Computed values

In experiments on SnO (Cmc21), the volume is 19.88 Å³/atom (diffraction). Calculations on SnO (Cmc21) with PBE+D3(BJ) yield a volume of 17.5 Å³ per atom.

With DFT (PBE), we obtain for PbGeSi2O8 (Pm) (remark: doubtful) a hole mass (harmonic mean over directions) of 4.746 m_e.

With rVV10, we obtain for SnCuAg2 (I-4m2) a volume of 18.4 Å³ per atom.

Measurements on unstrained HfSe2 (1T, P-3m1) find a smallest direct gap of 2.02 eV (reflectivity). With optB88-vdW, we obtain for 1T-HfSe2 (P-3m1) (-0.8% biaxial strain in the (0001) plane) a calculated smallest direct gap of 1.470 eV.

Calculations on Fe5Sc3C2 (P4/mbm) with DFT (PBE) yield a net magnetic moment of 0.22 μB per atom.

Experiment gives NaSbO3 (Pnma) a = 5.438, b = 7.662, c = 5.382 Å (diffraction, on the paper's own axes). Experiment gives NaSbO3 (brizziite, R-3) a density of 4.95 g/cm³ (calculated from X-ray cell). With r2SCAN meta-GGA, we obtain for perovskite NaSbO3 (initial structure: Pnma) a lattice constant a of 5.462 Å, a lattice constant b of 7.672 Å, a lattice constant c of 5.384 Å, a density of 5.675 g/cm³, a mean distance to the nearest neighbour of 2.041 Å and a shortest distance from Na to another atom of 2.288 Å.

Calculations on ordered Sn0.25Ge0.75 (P-6m2) with r²SCAN+D3(BJ) (remark: doubtful: it includes the strain energy of another functional's geometry) yield a formation energy of 0.06 eV per atom.

Calculations on NiRu3Si4 (Pm) (-1.2% isotropic strain within the (100) plane) with r²SCAN+rVV10 yield a density of states within about 0.2 eV of the Fermi level of 0.378 states/eV per atom.

Calculations on ordered LiTa0.5Nb0.5O3 (C2) (+2% isotropic strain within the (100) plane) with r2SCAN meta-GGA yield a lattice constant a of 5.019 Å, a lattice constant b of 9.820 Å, a lattice constant c of 5.140 Å, a density of 5.124 g/cm³, a mean distance to the nearest neighbour of 1.974 Å and a shortest distance from Li to its first shell of neighbours of 2.034 Å.

Calculations on Al6NbTi (Cmmm) (-0.5% uniaxial strain parallel to [100]) with DFT (PBE) yield a volume of 15.9 Å³ per atom.

Calculations on Na4AgF3Br2 (Immm) (+1% uniaxial strain along [010]) with r2SCAN meta-GGA yield a calculated smallest direct gap of 2.169 eV.

Calculations on ordered PbS0.25Se0.25Te0.5 (Pmmm) with DFT-LDA yield an energy relative to the Pmm2 order of 34.65 meV/atom.